formula, symmetry, case, theory, remark, calculated bandgap energy [eV], experiment
MnAl, Pm-3m, "+2.4% biaxial strain in the (001) plane, other dimensions held", DFT (LDA), -, 0.00, -
Na2CdCl4, "C2/m, No. 12", -, hybrid DFT (HSE06), -, 4.84, -
Pd2AuAgSn4, P-3m1, "+1.5% uniaxial strain along [0001], other dimensions held", hybrid DFT (HSE06), -, 0.00, -
TiVO4, "Pmn2_1, No. 31", -, hybrid DFT (HSE06), doubtful, 2.10, -
Cs2SiF6, "Fm-3m, No. 225", (111)-plane biaxial strain: +1%, hybrid DFT (HSE06), -, 9.03, -
C8H26Al2N4, "P-1, No. 2", external pressure of 4.5 GPa, HSE06+D3(BJ), -, 5.15, -
wurtzite-stannite Cu2ZnGeSe4, -, (100)-plane biaxial strain: -0.8%, r2SCANh, -, 0.86, "unstrained Cu2ZnGeSe4 (phase not stated): band gap 1.57 eV (300 K, direct, average or recommended value)"
ScPtCuAl, F-43m, -, DFT (PBEsol), -, 0.00, -
Ba3NiO4, R-3c, -, SOGGA11-X, "doubtful: the step to a band edge, which was taken from another method's bands, may not hold here", 5.99, -
KLiAgAs, R3m, -, DFT (LDA), -, 0.00, -
YHgSTe, "R-3m, No. 166", -, hybrid DFT (HSE06), -, 0.00, -
InI3, -, sheet, hybrid DFT (HSE06), -, 2.86, -
Cr3Mo3Si2, "R-3, No. 148", external pressure of 7.5 GPa, OFR2, -, 0.00, -
Zr5S4, "I4/m, No. 87", -, r2SCAN-L, -, 0.00, -
Cu2ZnO3, P-3m1, -, SCAN, -, 0.00, -
W3Mo3Ni2, "P4mm, No. 99", "+3% shear, axes [001] and [110]", DFT (LDA), -, 0.00, -
Ta7Cr, "Pmmm, No. 47", -, DFT (r2SCAN), -, 0.00, -
Pd5Al, "P4/mmm, No. 123", -, PBEsol+DMFT, -, 0.00, -
KPH, "P1, No. 1", uniaxial [100] strain of -1.5%, CAM-B3LYP, -, 5.45, -
Na2SiN2, "C2/m, No. 12", in the Na2CN2 lattice, sX-LDA, -, 2.09, -
MnGa4, "Im-3m, No. 229", "+3% shear, axes [110] and [001]", hybrid DFT (HSE06), not the ground state, 0.00, "unstrained MnGa4 (Im-3m): band gap 0 eV (a metal, no gap)"
CuPdSn6, R-3, on the lattice of CuAuSn6, hybrid DFT (HSE06), -, 0.00, -
Lu6Zn4CdSi, "Cmmm, No. 65", -, vdW-DF-cx, -, 0.00, -
Ba2InTe4, "P2_1/m, No. 11", -, DFT (PBEsol), -, 0.00, -
LaNd2SnO, "P4/mmm, No. 123", (001)-plane biaxial strain: +2%, hybrid DFT (HSE06), -, 0.00, -
marcasite FeS2, Pnnm, -, DFT (r2SCAN), -, 1.30, -
Ge6TeSe3S2, "P1, No. 1", -, hybrid DFT (HSE06), -, 0.41, -
monoclinic tetrathiafulvalene (C6H4S4), -, "(001)-plane biaxial strain: +1.5%, cell clamped out of plane", r2SCANh, -, 2.16, -
Li3TaO4, "Pmma, No. 51", -, SCAN+rVV10, -, 1.64, "Li3TaO4 (alloy, Fm-3m): band gap 4.65 eV"
MgCdHg2Se4, "P-1, No. 2", (010)-plane biaxial strain: -2.4%, DFT (r2SCAN), -, 1.57, -
Y4LuP5, I4/m, +2% biaxial strain in the (001) plane, hybrid DFT (HSE06), -, 0.00, -
Au2Al, "P6_3/mmc, No. 194", -, BEEF-vdW, -, 0.00, "Au2Al (phase not stated): band gap 0 eV (metallic, no gap)"